Simulation summary

crystal; symmetry; measured; theory; remark; net magnetic moment [μB per atom]
GdNiSi2; Cmcm, #63; -; r²SCAN; -; 0.00
hexagonal FeGe; P6/mmm; FeGe (cubic B20, P213): saturation moment per atom = 0.5 μB; GGA-PBE; -; 0.00
CuLuSn; P63/mmc, #194; -; r²SCAN; -; 0.00
CsAgCl2; I-4m2; -; r²SCAN; -; 0.00
YNi2B2C; I4/mmm; -; r²SCAN; -; 0.00
SrSnP; P4/nmm; -; r²SCAN; -; 0.00
AsCl3TeTh2; Cmcm, #63; -; r2SCAN+rVV10; -; 0.00
Ag3C6FeN6; P-31m, #162; -; r²SCAN; the magnetic order is undecided; 0.00